Computed values

* rhombohedral CaGa₂N₂ (R-3m): derived from AMSET without the carriers' screening of phonons (r2SCAN's bands fitted to HSE06's, with spin-orbit coupling), and from the phonons' Boltzmann equation (r2SCAN) maximum p-type thermoelectric figure of merit at 300 K (calculated κ_L) 0.0099
* tetragonal Y₅Mg₄Ru₄ (I4/m): r²SCAN compression modulus 80 GPa
* orthorhombic Sr₂Au₃Bi (Fmmm), (1 1 3) face: r²SCAN E_vac − E_F 3.59 eV
* tetragonal Li₂VF₆ (P4₂/mnm): r2SCAN+U (remark: the magnetic order is undecided) net magnetization 0.11 μB per atom
* orthorhombic Ru₃IrO₈ (Immm): r²SCAN compression modulus 265 GPa
* trigonal KNaTeO₃ (P-3): HSE06 calculated minimum direct energy gap 5.05 eV, calculated band gap in the presence of spin-orbit coupling 4.76 eV, crystallographic density D_x 3.56 g/cm^3, E_hull (compound itself excluded from the hull) 38 meV per atom
* orthorhombic HfCoGe (Pnma), (2 0 1) face: r²SCAN specific surface energy 2.16 J m⁻²
* CuZn2AlS4 (I-4): HSE06 calculated band gap 3.10 eV
* Li2Cr(CO3)(PO4) (P21): HSE06, on the structure from r2SCAN+U ε_inf 2.77
* orthorhombic Y2TiO5 (Pnma): HSE06 calculated band gap 5.20 eV
* monoclinic K₂MoO₄ (C2/m): r2SCAN+rVV10 compression modulus 35 GPa
* orthorhombic YSc₂S₄ (Cmcm): r²SCAN ΔE_f -2.27 eV/atom
* K2CdSnO4 (C2): HSE06 calculated band gap 3.23 eV
* trigonal PbTe₂ (P-3m1): r2SCAN, with independent particles k_film(365 nm) 2.75, film refractive index at 365 nm 0.96
* cubic Nb₂Ru₆B (Fm-3m): r²SCAN ΔE_f -0.32 eV/atom
* tetragonal SmFe₂Ge₂ (I4/mmm): r²SCAN (remark: 4f moments left out) net magnetization 1.06 μB per atom
* defect chalcopyrite CdIn₂Te₄: derived from AMSET without the carriers' screening of phonons (r2SCAN's bands fitted to HSE06's, with spin-orbit coupling), and from the phonons' Boltzmann equation (r2SCAN+rVV10) maximum n-type thermoelectric figure of merit at 900 K (κ_L scaled from 300 K) 0.8
* orthorhombic Zr₄ZnGa₃ (Pmm2): r2SCAN with the coupling to phonons electronic specific heat coefficient γ calculated with r2SCAN 15.86 mJ/(mol K²)
* orthorhombic AgMgInSe₃ (C222₁), bands: hse06, direction: fastest, kelvin: 300, field: 100, length: 50, screening: 0.06: ensemble Monte Carlo (on r2SCAN's valleys corrected by HSE06, with an input set by hand) (remark: with an input chosen by hand) electron peak velocity v_peak 1.74 10⁷ cm/s, electric field to reach 90% of the maximum electron drift velocity 31 kV/cm, mean electron velocity over the first 50 nm of travel (E = 100 kV/cm) 2.80 10⁷ cm/s, electron mobility parallel to the electric field (Monte Carlo) 620 cm²/Vs
* trigonal Ba₃CaNb₂O₉ (P-3m1): r2SCANh ΔE_f -3.26 eV/atom
* Ti2ZnN (Cmcm): r²SCAN root-mean-square band velocity at E_F 2.87 10⁵ m/s, ω_p,a 3.71 eV, plasma frequency along the b axis 2.42 eV, c-axis plasma energy ħω_p 2.62 eV
* orthorhombic BaPdIn₃ (Cmcm): r2SCAN+rVV10 average volume per atom 26.6 Å³/atom
* monoclinic Zr₂NiAs (P2₁/m): r²SCAN ΔE_f -0.93 eV/atom
* BiSiTe3 (P-31m): r²SCAN ε_inf 13.20
* orthorhombic In₄Se₃ (Pnnm): r²SCAN aa component of the lattice thermal conductivity tensor at 300 K (BTE with r2SCAN force constants) 0.62 W m-1 K-1, b-axis lattice thermal conductivity at 300 K from the Boltzmann transport equation with r2SCAN 0.43 W m-1 K-1, κ_ph ∥ c (300 K, BTE, r2SCAN) 1.09 W m-1 K-1, phonon mean free path at 50% cumulative lattice thermal conductivity at 300 K (BTE, r2SCAN) 26.0 nm, Tr(κ_L)/3 of the isotopically pure material at 300 K (BTE, r2SCAN functional) 0.72 W m-1 K-1, 4-phonon to total scattering rate ratio for heat-carrying modes (phonon BTE, r2SCAN, 300 K) 18.0 %; vs experimental value: thermal conductivity = 0.84 W/(m K) (polycrystal, 323 K, less the electrons' part, laser flash), thermal conductivity = 1 W/(m K) (polycrystal, 298 K, spark plasma sintered, micron-sized grains)
* Y3Te4 (R3m): r2SCAN, for the best-conducting or the mean polarisation ħω at interband Im ε = 1 (best-conducting or mean polarization) 0.69 eV
* monoclinic Nb₂Cr₂C₃ (C2/m), (2 0 1) face: r²SCAN specific surface energy 1.99 J m⁻²
* tetragonal As₂O₅ (P4₁2₁2), (1 0 0) face: r2SCAN+rVV10 valence band maximum below the vacuum level 9.35 eV
* rhombohedral Sc₄SbS₃ (R-3m): r2SCAN+rVV10 net magnetization 0.00 μB per atom
* Ag2MgSiTe4 (I-4), (102) surface: r²SCAN specific surface energy 0.36 J m⁻²
* orthorhombic SrNd₃Ni₂O₈ (Amm2): r2SCAN+U (remark: 4f moments left out; the magnetic order is undecided) net magnetization 0.00 μB per atom
* tetragonal SrCu₂Si₂ (I4/mmm), (1 0 3) face: r²SCAN specific surface energy 1.00 J m⁻²